Calculated properties

Task: estimate the r2SCAN+SOC result for the BaCuSi (1 0 0) surface [#129] (6.2 Å thin film) (remark: doubtful).
Answer: work function 2.16 eV

Task: estimate the DFT-r2SCAN result for MnIr2Ni6 [P-1] (remark: not the ground state).
Answer: lattice constant a 4.408 Å, lattice constant b 4.470 Å, lattice constant c 5.690 Å, density 12.35 g/cm³, mean distance to the nearest neighbour 2.475 Å and shortest distance between two atoms 2.433 Å

Q: What does DFT-PBEsol give for the KBr3 (0 0 1) surface [#2] (21.0 Å thin film)?
A: The electron affinity is 4.43 eV.

Q: What does OFR2 give for CsRbOsO4 [#82]?
A: The mean electron effective mass is 3.21 m_e.

Q: What does r2SCAN+SOC give for the PtSeTe (11-20) surface [#156] (7.9 Å thin film)?
A: The density of states within about 0.2 eV of the Fermi level is 0.606 states/eV per atom.

Q: What does DFT-HSE06 give for gold on the silicon site in SrSi2-type BaSi2 (on 1 of 16 sublattice sites)?
A: The theoretical widest gap near the Fermi level is 0.231 eV and the theoretical gap between filled and empty levels is 0.000 eV.
In experiments on undoped BaSi2 (phase not stated), the band gap is 1.3 eV (indirect, approximate).

Q: What does DFT-HSE06 give for platinum on the silicon site in Lu2Si2O7 [#12] (on 1 of 6 sublattice sites)?
A: The theoretical widest gap near the Fermi level is 2.673 eV and the theoretical gap between filled and empty levels is 2.673 eV.
Experiment gives undoped Lu2Si2O7 (C2/m) an optical gap of 7.15 eV (10 K, exciton peak in synchrotron VUV luminescence excitation).

Task: estimate the DFT (LDA) result for the (11-20) surface of IrAg2CuAl4 [P3m1] (8.4 Å film) (remark: doubtful: the cells may differ in a second way, such as a distortion that only some of them made, so their differences needn't come from the stated change).
Answer: density of states within about 0.2 eV of the Fermi level 0.331 states/eV per atom

Task: estimate the DFT-HSE06 result for Tl3SbAs2Te6 [#12].
Answer: volume 31.7 Å³/atom

Q: What does DFT-r2SCAN give for tantalum on the hafnium site in HfFe4Pt [#216] (on 1 of 4 sublattice sites) (remark: doubtful)?
A: The substitution energy is 0.70 eV.

Task: estimate the AM05 result for antimony on the silicon site (site 1 of 4) in HfW2TiSi4 [#6] (on 1 of 16 sublattice sites) (remark: doubtful: it includes the strain energy of another functional's geometry).
Answer: substitution energy 2.44 eV

Q: What does DFT-PBEsol give for gallium on the zinc site in V2Ir9Zn [#123] (on 1 of 4 sublattice sites)?
A: The density of states within about 0.4 eV of the Fermi level is 0.756 states/eV per atom.

Q: What does DFT-PBEsol give for LaCuSTe [P21/c]?
A: The formation energy is -1.33 eV/atom.

Task: estimate the DFT (LDA) result for tantalum on the hafnium site in HfZr2S6 [#148] (on 1 of 4 sublattice sites) (remark: doubtful: it includes the strain energy of another functional's geometry).
Answer: substitution energy 1.76 eV

Task: estimate the DFT-r2SCAN result for neutral interstitial fluorine in AgTeF6 [#225] (32-site supercell, all Δμ = 0 relative to the elemental phases).
Answer: formation energy 0.21 eV

Q: What does MS-B86bl give for As substituting for Se (site 2 of 2) in Cd3SSe2 [P31m] (1 in 12)?
A: The theoretical widest gap near the Fermi level is 0.974 eV and the theoretical gap between filled and empty levels is 0.000 eV.